DFT results

- YP in F-43m: DFT-PBEsol density 3.304 g/cm3, mean distance to the closest neighbouring atom 2.695 Å, unit-cell edge length a 6.223 Å, minimum distance from Y to any other atom 2.695 Å; vs experiment: YP (Fm-3m): density = 4.32 g/cm³ (X-ray)
- GeSn$_2$N$_4$ in R3m: DFT-PBEsol arithmetic mean of the Voigt and Reuss shear moduli 109.5 GPa, Young's modulus E in the Hill approximation 274.9 GPa, elastic tensor component C$_{11}$ 355.3 GPa, elastic tensor component C$_{12}$ 112.3 GPa, elastic tensor component C$_{13}$ 91.74 GPa
- InSbSTe$_2$ in R3m, cell parameters taken from BiSbSTe$_2$: DFT-PBEsol density of states within about 0.2 eV of the Fermi energy 0.483 states/eV per atom
- K$_6$ZnS$_4$ in P6$_3$mc: DFT-PBEsol m$_e$* 0.35 mₑ
- Li$_3$LaBi$_2$ in P-3m1, (0001) biaxial strain, ε = -1%: PET-OMat-S (machine-learned potential) average volume per atom 24.3 Å3/atom; vs experiment: unstrained Li3LaBi2 (P-3m1): volume = 24.06 Å³/atom (200 K, diffraction)
- TiVNbN$_3$ in P3m1: SCAN density of states within about 0.2 eV of the Fermi energy 0.549 states/eV per atom
- D022 vanadium trialuminide, (001) biaxial strain, ε$_∥$ = +3.6%, ε$_⊥$ = 0: DFT-r2SCAN (remark: without LO-TO splitting) highest-frequency Γ mode without LO–TO splitting 345 1/cm
- Co$_3$PtSi$_4$ in R3, [0001], [1-100] shear strain component = +1.2%: DFT-PBE calculated band gap 0.00 eV
- orthorhombic silicon diselenide, (100) biaxial strain, ε$_∥$ = +3%, ε$_⊥$ = 0: rev-vdW-DF2 hole effective mass (harmonic mean over directions) 1.293 mₑ, E(ε) − E(0) 8.360 meV atom⁻¹, average of the two in-plane principal stresses (tension taken as positive) 1.636 GPa
- YAlO3 in R-3c: GW (G0W0 from PBE) calculated band gap 7.15 eV
- ordered Mg$_{0.5}$Cd$_{0.5}$I$_2$, isolated sheet: DFT-PBEsol softest optical mode frequency at q = 0 (negative if unstable) 45.43 1/cm
- HfSnO$_2$Se$_2$ in Cmmm, at 16 GPa: DFT-PBEsol average volume per atom 15.9 Å3/atom